Calculated properties

formula; symmetry; system; theory; remark; result; lab value
Ca2SrI6; P-62m; -; WC; -; electron effective mass 0.53 m_e; -
Pb3SnS4; R-3m; +2.4% biaxial (0001) strain at constant perpendicular cell length; PBEsol; without LO-TO splitting; highest zone-center phonon 220 cm-1; -
WSTe; R3m; -; SevenNet-0+D3(BJ) (machine-learned potential); -; volume 20.2 Å³/atom; -
Sr2La2O2S3; C2/m; -; PBEsol; doubtful; electron effective mass 0.95 m_e; -
HfTi2Sn; Pmmm; -; PBEsol; -; "density of states within about 0.2 eV of the Fermi level 1.103 states/eV per atom; mean Fermi velocity 2.656 10⁵ m/s; shear modulus (Hill average) 57.31 GPa; Young's modulus (Hill average) 147.8 GPa; Drude plasma energy (mean over directions) 3.884 eV; resistivity times mean free path, ρλ (mean over directions) 11.05 10⁻¹⁶ Ω m²"; -
ScGe2; Cmcm; under biaxial strain of +1% in the (001) plane; r2SCAN; -; volume 18.6 Å³/atom; -
scheelite-type LaAsO4; -; -; r2SCAN; -; "density 5.767 g/cm³; mean distance to the nearest neighbour 1.831 Å; lattice constant a 5.190 Å; lattice constant c 11.88 Å; mean distance from the As site to its 6 nearest neighbours 2.161 Å"; a = 5.169 Å (X-ray diffraction)
Pb3CdSe4; C2/m; -; HSE06; -; mean distance from the Se site to its 6 nearest neighbours 3.030 Å; -
Zr3TaC; Pm-3m; -; r2SCAN+SOC; -; density of states within about 0.4 eV of the Fermi level 0.910 states/eV per atom; -
K2NaLiTe2; P-4m2; -; PET-OMat-S (machine-learned potential); -; volume 33.4 Å³/atom; -
Mo3CuAl4; P4/mmm; -; PET-OMAD-S (machine-learned potential); -; lowest optical phonon at the zone centre (negative if imaginary) 100.6 cm⁻¹; -
pyrite PdSe2; -; P = 4 GPa; SG4; without LO-TO splitting; highest zone-center phonon 212 cm-1; PdSe2 (orthorhombic puckered pentagonal layered, Pbca) at ambient pressure: highest zone-centre phonon 271.5 cm⁻¹ (300 K, Raman)
Sr3InO; Pm-3m; -; AM05; -; Poisson's ratio (Hill average) 0.322; -
Rb4Ta3NbO12; Im-3m; -; r2SCAN+D3(BJ); -; electron effective mass 0.43 m_e; -
Mg2CdSe3; Cmc2_1; -; PET-OMAD-S (machine-learned potential); -; volume 26.8 Å³/atom; -
Sc3RuCu2; P4/mmm; -; PET-OMat-S (machine-learned potential); -; "elastic constant C44 47.71 GPa; Poisson's ratio (Hill average) 0.305; longitudinal speed of sound in a polycrystal 5.193 km/s; transverse speed of sound in a polycrystal 2.748 km/s; elastic Debye temperature 355.7 K"; -
KTl2TaO4; Cm; under biaxial strain of -1.5% in the (001) plane; r2SCAN; -; "lattice constant a 10.37 Å; lattice constant b 6.265 Å; lattice constant c 5.989 Å; density 6.916 g/cm³; mean distance to the nearest neighbour 2.098 Å; shortest distance from K to its first shell of neighbours 2.614 Å"; -
pyrite-type SiN2; -; +2% [111] uniaxial strain, lateral dimensions fixed; HSE06+BSE; -; refractive index at 589 nm with excitons 2.337; -
IrCuAl2; Fm-3m; -; MACE-MPA-0 (machine-learned potential); without LO-TO splitting; highest zone-center phonon 306 cm-1; -
LaNbO4; I4_1/a; -; r2SCAN; without LO-TO splitting; highest zone-center phonon 807 cm-1; LaNbO4 (C2/c): highest zone-centre phonon 803 cm⁻¹ (at room temperature, by Raman spectroscopy, on a polycrystal)
rhombohedral BaBiO3; -; -; HSE06; -; calculated band gap 1.01 eV; -
LiHg2TlSe2S2; C2; -; HSE06; -; calculated band gap 1.05 eV; -
Ca2Mg3La; P4/mmm; -; LDA; -; formation energy -0.13 eV/atom; -
RuPt; P4/mmm; -; PBEsol; without LO-TO splitting; highest zone-center phonon 211 cm-1; -